Experiment gives unstrained CeO2 (Fm-3m) a thermal conductivity of 11.5 W/(m K) (ceramic, 311 K, bulk density 6.20 g/cm3, not fully dense), a thermal conductivity of 11.5 W/(m K) (ceramic, 310.9 K, bulk density 6.20 g/cm3) and a thermal conductivity of 10.8 W/(m K) (300 K). r²SCAN gives ceria (CeO₂) (-1.5% axial strain in the [001] direction) a frequency of the lowest Γ-point optical mode (negative values denote imaginary frequencies) of 276.9 1/cm, a lattice thermal conductivity at 300 K, averaged over x, y and z of 15.71 W/(m·K), a lattice contribution to the thermal conductivity normal to the c axis at 300 K of 15.53 W/(m·K), a lattice contribution to the c-axis thermal conductivity at 300 K of 16.07 W/(m·K) and an average lattice thermal conductivity of the isotopically pure crystal at 300 K of 15.74 W/(m·K).
HSEsol gives WVS3Se (P3m1) a largest local magnetic moment (spin contribution) of 1.099 Bohr magnetons.
HSE gives Pt₂PdGa (P4/mmm, no. 123) a formation energy from the elements of -0.5 eV/atom.
TM predicts that Rh₂LiSi₂ (P4/mbm, no. 127) has a calculated electronic band gap of 0.0 eV.
HSE gives In₂GeS (I-42d, no. 122) a formation energy from the elements of -0.3 eV/atom.
PBEsol+D3 predicts that LiZnP (F-43m, no. 216) ((111)-plane biaxial strain: -1%) has an elastic strain energy of 1.633 meV atom⁻¹ and a mean in-plane stress (negative in compression) of -1.792 GPa.
vdW-DF-C09 gives BaTiP2S8 (P-3) (+3% biaxial strain in the (0001) plane) a mean atomic volume of 22 Å^3/atom.
In the lab, CuSbS2 (orthorhombic chalcostibite, Pnma) shows a = 6.021, b = 3.802, c = 14.501 Å (powder XRD, on the paper's own axes). In the lab, unstrained CuSbS2 (chalcostibite, Pnma) shows a density of 5.011 g/cm³ (calculated from X-ray cell). HSE gives chalcostibite CuSbS₂ (+1.2% axial strain in the [100] direction) a unit-cell edge length a of 6.140 Å, a lattice parameter b of 3.800 Å, a c-axis lattice parameter of 14.54 Å, a ρ_calc of 4.882 g/cm3, a mean distance to the closest neighbouring atom of 2.356 Å and a shortest S–X distance (X in the first shell) of 2.327 Å.
PET-OMAD-S (machine-learned potential) predicts that ordered Ga₀.₅Al₀.₅As (Pmm2, no. 25) has a bulk modulus K of 65 GPa.
rVV10 gives ordered Sn₀.₅Ge₀.₅Se₀.₂₅S₀.₅Te₀.₂₅ (Pm, no. 6) a hole conductivity effective mass (directional harmonic mean) of 0.634 m_0, a shear modulus (VRH average) of 15.40 GPa, a VRH Young's modulus of 38.96 GPa, a highest Gamma-point phonon wavenumber of the calculated cell of 268.3 1/cm, a ΔH_mix relative to Sn₂Ge₂Se₃Te (Pm) and Sn₂Ge₂S₃Te (Pm) of 1.537 meV atom⁻¹ and a νH of 0.265.
PET-OMAD-S (machine-learned potential) gives MgCdZn2O4 (Amm2) (remark: without LO-TO splitting) a highest phonon wavenumber at q = 0 (without LO–TO splitting) of 570 1/cm.
HSE gives VGa (Cmmm, no. 65) a DOS within ~0.2 eV of EF of 0.361 states/eV per atom and an avg. Fermi velocity vF of 6.621 10⁵ m/s.
Experiment gives unstrained C (R-3m) a volume of 8.74 Å³/atom (diffraction). SCAN+rVV10 predicts that rhombohedral graphite (C) (R-3m, no. 166) ((0001)-plane biaxial strain: -1.6%) has a mean atomic volume of 8 Å^3/atom.
LDA predicts that In (I4/mmm) has a DOS within ~0.2 eV of EF of 0.410 states/eV per atom and an avg. Fermi velocity vF of 16.21 10⁵ m/s.
vdW-DF3-opt2 gives SrAs (Immm) a frequency of the lowest Γ-point optical mode (negative values denote imaginary frequencies) of 81.30 1/cm.
MACE-MPA-0 (machine-learned potential) predicts that YZnGa2Al4 (P4/mmm) has a mean atomic volume of 19 Å^3/atom.
OFR2 gives PtAgCu₂ (Cmmm, no. 65) a mean atomic volume of 14 Å^3/atom.
GGA-PBEsol gives GaAl₆Sb₃As₄ (C2/m, no. 12) a frequency of the lowest Γ-point optical mode (negative values denote imaginary frequencies) of 46.54 1/cm.
HSE gives Zn₃Ga₃SbAs₂S₃ (Cm, no. 8) a calculated electronic band gap of 1.5 eV.
When HgS (cinnabar (alpha), P3121) is measured, the band gap is 2.1 eV (direct). HSE06+D3(BJ) gives HgS (C2, no. 5) a calculated electronic band gap of 2.3 eV.
r²SCAN gives CdHg3Zn4Se8 (P3m1) (remark: without LO-TO splitting) a highest phonon wavenumber at q = 0 (without LO–TO splitting) of 235 1/cm.
r²SCAN gives GaAlSe₃ (Cc, no. 9) a ρ_calc of 4.367 g/cm3, a mean distance to the closest neighbouring atom of 2.369 Å, a unit-cell edge length a of 11.81 Å, a lattice parameter b of 6.778 Å, a c-axis lattice parameter of 7.388 Å and a lattice parameter β (conventional cell) of 120.9 degrees.
OFR2 gives LaNi₂B₂ (C2/c, no. 15) (remark: doubtful: it includes the strain energy of another functional's geometry) a formation energy from the elements of -0.5 eV/atom.
r²SCAN predicts that HfRhCuSi₂ (F222, no. 22) has a DOS within ~0.4 eV of EF of 0.412 states/eV per atom and a highest Gamma-point phonon wavenumber of the calculated cell of 530.2 1/cm.
MACE-MPA-0 (machine-learned potential) gives Ta₂W₂Cu (I4/mmm, no. 139) a formation energy from the elements of 0.1 eV/atom.
r²SCAN gives ordered Ba₀.₂₅Sr₀.₇₅AgP₀.₅As₀.₅ (Cm, no. 8) a ρ_calc of 5.807 g/cm3, a mean distance to the closest neighbouring atom of 2.831 Å, a unit-cell edge length a of 18.71 Å, a lattice parameter b of 4.499 Å, a c-axis lattice parameter of 7.796 Å and a lattice parameter β (conventional cell) of 114.6 degrees.
GGA-PBEsol gives MnTe (Cmc2₁, no. 36) a longest Te bond length in the first coordination shell of 2.664 Å.
GGA-PBEsol predicts that ordered AuSn₀.₂₅Ge₀.₇₅As (P1, no. 1) has a formation energy from the elements of -0.1 eV/atom.
PET-OMAD-S (machine-learned potential) gives Ga₂STe₂ (Imm2, no. 44) (remark: without LO-TO splitting) a highest phonon wavenumber at q = 0 (without LO–TO splitting) of 353 1/cm.
PET-MAD-S 1.6 (machine-learned potential) gives Pb5SSe2Te2 (R3m) a formation energy from the elements of -0.6 eV/atom.
HSE predicts that Cu2AuSbSe4 (I-42m) has a formation energy from the elements of -0.2 eV/atom.
MACE-MPA-0 (machine-learned potential) predicts that CrIr₅ (Cmmm, no. 65) (lattice fixed to that of CrCu₅) (remark: without LO-TO splitting) has a highest phonon wavenumber at q = 0 (without LO–TO splitting) of 311 1/cm.